Calculated properties

W2MoSi6 (C222) by HSEsol → theoretical energy band gap 0.32 eV
T1-phase sodium metaniobate, ε_biax = -3% in the (001) plane by HSE06@PBE → theoretical energy band gap 3.65 eV; vs measured: unstrained NaNbO3 (Pbcm): band gap = 3.48 eV
HfTiS2Se2, 2D slab by LDA (remark: doubtful: the gap is so narrow that the bands may be crossed or inverted) → theoretical energy band gap 0.06 eV
yttrium sesquioxide (R-3c), at the lattice parameters of In2O3 by GGA-PBE → theoretical energy band gap 4.75 eV; vs measured: unstrained Y2O3 (Ia-3): band gap = 5.6 eV (approximate value)
LaPdGa3 (I-4m2) by GGA-PBEsol → theoretical energy band gap 0.00 eV
GeSc2Se2Te2, 2D slab by SCAN → theoretical energy band gap 0.00 eV
wurtzite InSb (P63mc), +2% biaxial strain in the (0001) plane, other dimensions held by HSEsol → theoretical energy band gap 0.00 eV; vs measured: unstrained InSb (zincblende, F-43m): band gap = 0.17 eV (300 K)
GaAlO3 (Cm), ε_biax = -1.6% in the (100) plane by PBE0@PBE → theoretical energy band gap 5.95 eV; vs measured: GaAlO3 (alloy, R-3c): band gap = 6.45 eV (film, XPS energy-loss onset)
AlNbAs2I2 (P2/m) by PBE+D3(BJ) → theoretical energy band gap 0.00 eV
WMoS4 (P-6m2), 0.5 GPa by GW (G0W0@PBE) → theoretical energy band gap 1.16 eV; vs measured: WMoS4 (alloy, P63/mmc) at ambient pressure: band gap = 1.4 eV (photoluminescence at ambient conditions)
zincblende zinc monosulfide, +2% equibiaxial strain in (111), other strain components zero by HSE → theoretical energy band gap 2.68 eV; vs measured: unstrained ZnS (zincblende, F-43m): band gap = 3.54 eV (300 K, direct)
NaLuTi2O6 (Amm2), 2.5 GPa by AM05 → theoretical energy band gap 2.48 eV
Hf3ZrN2 (Immm) by GGA-PBE → theoretical energy band gap 0.00 eV
chalcopyrite magnesium silicon nitride (I-42d) by r2SCAN+D3(BJ) → theoretical energy band gap 4.06 eV; vs measured: MgSiN2 (Pna21): band gap = 5.6 eV (X-ray emission and absorption)
CuSn3O4 (P4mm), ε_biax = +3% in the (001) plane by r²SCAN → theoretical energy band gap 0.00 eV
TiIrSi (Pnma), ε = +3.6% along [010], all other strain components zero by GGA-PBEsol → theoretical energy band gap 0.00 eV
In2CS (P3m1) by PBE0 → theoretical energy band gap 1.13 eV
W2Sn2S6TeSe (P3m1) by LDA → theoretical energy band gap 0.00 eV
GdScFe4 (F-43m) by GGA-PBEsol → theoretical energy band gap 0.00 eV
Cs3PdF5 (P4/mbm) by HSE06@PBE → theoretical energy band gap 4.49 eV
Hf2ZrGeSi2N8 (C2) by GGA-PBEsol → theoretical energy band gap 1.70 eV
GeSi2N4 (Pm), ε_biax = +1% in the (001) plane by HSE06@PBE → theoretical energy band gap 4.82 eV
Pu2C3-type dilanthanum tricarbide by LDA → theoretical energy band gap 0.00 eV; vs measured: band gap = 0 eV (a metal, no gap)
Ga3AlN4 (P3m1), ε = -2.25% along [0001], all other strain components zero by HSE06@PBE → theoretical energy band gap 3.63 eV; vs measured: Al0.25Ga0.75N (alloy, amorphous): optical gap = 4.1 eV (film, from transmission cutoff near 300 nm, UV-visible transmission)
Ga2PSb (P3m1), on the lattice of In2PSb by HSEsol → theoretical energy band gap 0.00 eV
Sn3S5Se (P3m1) by PBE0@PBE → theoretical energy band gap 2.18 eV
rocksalt lead monotelluride (Fm-3m) by GW (G0W0@PBE) → theoretical energy band gap 0.99 eV; vs measured: band gap = 0.29 eV (cubic, 300 K)
CsCl-type caesium bromide (Pm-3m), ε_biax = -1.2% in the (110) plane by HSE06@PBE → theoretical energy band gap 5.78 eV; vs measured: unstrained CsBr (CsCl type, Pm-3m): band gap = 7.3 eV (mostly low-temperature values)
4H diamond (carbon) (P6_3/mmc) by PBE0 → theoretical energy band gap 7.03 eV; vs measured: C (diamond, Fd-3m): band gap = 5.5 eV
CuZn2GaSe4 (R3m), ε_biax = +1% in the (0001) plane by LDA → theoretical energy band gap 0.00 eV
SnGeSi2O8 (Pm) by HSE06@PBE → theoretical energy band gap 4.20 eV
Hf2ZrGeO8 (Amm2) by GGA-PBEsol → theoretical energy band gap 2.53 eV